| Formula | Symmetry | System | Functional | Volume [Å^3/atom] | lab value |
|---|---|---|---|---|---|
| hcp Rh | P6_3/mmc, #194 | at 6 GPa | PET-OMat-S (machine-learned potential) | 13.8 | Rh (Fm-3m) at ambient pressure: volume 13.75 Å³/atom (diffraction) |